DFT results

Calculations on TiMo (space group Pm-3m) with EAM (force field) yield a volume of 16.4 Å³/atom.
With r2SCAN, we obtain for wurtzite GaN (under 12 GPa) a volume of 10.8 Å³/atom. When GaN (P63mc) at ambient pressure is measured, the volume is 11.52 Å³/atom (diffraction).
With PBEsol, we obtain for NbCoSn (space group F-43m) a volume of 17.0 Å³/atom. When it is measured, the volume is 17.53 Å³/atom (diffraction).
With PBEsol, we obtain for antifluorite Na2S (space group Fm-3m) (under 8 GPa) a volume of 19.1 Å³/atom. Experimentally, Na2S (Fm-3m) at ambient pressure has a volume of 23.39 Å³/atom (diffraction).
With PET-OMAD-S (machine-learned potential), we obtain for OsO2 (space group P42/mnm) (under 2.5 GPa) a volume of 10.4 Å³/atom. In the lab, OsO2 (P42/mnm) at ambient pressure shows a volume of 10.75 Å³/atom (diffraction).
Calculations on C (space group Fd-3m) (under 12 GPa) with PBE+D3(BJ) yield a volume of 5.5 Å³/atom. Experimentally, C (Fd-3m) at ambient pressure has a volume of 5.67 Å³/atom (323 K, diffraction).
With PET-OMat-S (machine-learned potential), we obtain for LaPt2B2C (space group I4/mmm) a volume of 13.6 Å³/atom.
Calculations on cubic Li3Sb with PBEsol+D3(BJ) yield a volume of 16.0 Å³/atom. In the lab, it shows a volume of 17.75 Å³/atom (diffraction).
With PBEsol, we obtain for In4As3Sb (space group P3m1) a volume of 29.8 Å³/atom.
With PBEsol, we obtain for antifluorite Li2Se (under 8 GPa) a volume of 15.1 Å³/atom. Experimentally, Li2Se (Fm-3m) at ambient pressure has a volume of 18.05 Å³/atom (diffraction).
Calculations on Al2NP (space group P-4m2) with LDA yield a volume of 14.4 Å³/atom.
Calculations on Ba3SrS4 (space group Pm-3m) with PBEsol yield a volume of 30.7 Å³/atom.
With MEAM (force field), we obtain for 2H-AlN (-2.25% [11-20] uniaxial strain) a volume of 10.4 Å³/atom. Measurements on unstrained AlN (P63mc) find a volume of 10.43 Å³/atom (diffraction).
Calculations on wurtzite ZnSe (space group P63mc) (under 1 GPa) with PBE yield a volume of 23.2 Å³/atom. In experiments on ZnSe (P63mc) at ambient pressure, the volume is 22.39 Å³/atom (diffraction).
With SevenNet-l3i5 (machine-learned potential), we obtain for ScAlN2 (space group P-4m2) a volume of 12.5 Å³/atom.
Calculations on zincite (ZnO) with LDA yield a volume of 11.5 Å³/atom. When it is measured, the volume is 11.90 Å³/atom (293 K, diffraction).
With PBE+D3(BJ), we obtain for NaTl-type LiAl a volume of 15.2 Å³/atom.
With r2SCAN, we obtain for Si2GeSn (space group Pmm2) a volume of 24.1 Å³/atom.
With r2SCAN, we obtain for MoAg (space group Pmma) a volume of 16.2 Å³/atom.
With r²SCAN+rVV10, we obtain for antifluorite Rb2S (under 4 GPa) a volume of 32.9 Å³/atom. Measurements on Rb2S (Fm-3m) at ambient pressure find a volume of 37.31 Å³/atom (diffraction).
With PBEsol, we obtain for Li8TeO3 (space group Pm-3m) a volume of 11.4 Å³/atom.
Calculations on LuIn3 (space group Pm-3m) with optB86b-vdW yield a volume of 23.7 Å³/atom. Measurements on LuIn3 (Pm-3m) find a volume of 23.59 Å³/atom (diffraction).
Calculations on ZnTe (space group F-43m) (+2% uniaxial strain along [111]) with PBEsol yield a volume of 28.2 Å³/atom. Experiment gives unstrained ZnTe (F-43m) a volume of 28.22 Å³/atom (diffraction).
Calculations on hexagonal CdS with PBEsol yield a volume of 24.8 Å³/atom. When it is measured, the volume is 25.12 Å³/atom (diffraction).
Calculations on rock-salt CaTe (space group Fm-3m) (under 4 GPa) with PBEsol+D3(BJ)+SOC yield a volume of 27.6 Å³/atom. Measurements on CaTe (Fm-3m) at ambient pressure find a volume of 31.93 Å³/atom (diffraction).
Calculations on Tc (space group Fm-3m) with PBEsol yield a volume of 14.0 Å³/atom. Experiment gives Tc (P63/mmc) a volume of 14.30 Å³/atom (diffraction).
Calculations on cubic antiperovskite Sr3NBi with PBEsol yield a volume of 27.8 Å³/atom.
With r2SCAN, we obtain for Ag (space group Fm-3m) (at 4.5 GPa) a volume of 16.6 Å³/atom. In the lab, Ag (Fm-3m) at ambient pressure shows a volume of 17.06 Å³/atom (diffraction).
With CHGNet 0.3.0 (machine-learned potential), we obtain for BaCu2Se2 (space group I4/mmm) a volume of 21.9 Å³/atom. In experiments on BaCu2Se2 (I4/mmm), the volume is 21.52 Å³/atom (diffraction).
Calculations on pyrite-type PdAs2 with PET-OMAD-S (machine-learned potential) yield a volume of 17.9 Å³/atom. When PdAs2 (Pa-3) is measured, the volume is 17.87 Å³/atom (diffraction).
With PW91, we obtain for InGaN2 (space group P-4m2) (+1.2% [001] uniaxial strain) a volume of 13.8 Å³/atom.
With PBEsol, we obtain for zinc-blende AlP (space group F-43m) (-2% uniaxial strain along [001]) a volume of 20.3 Å³/atom.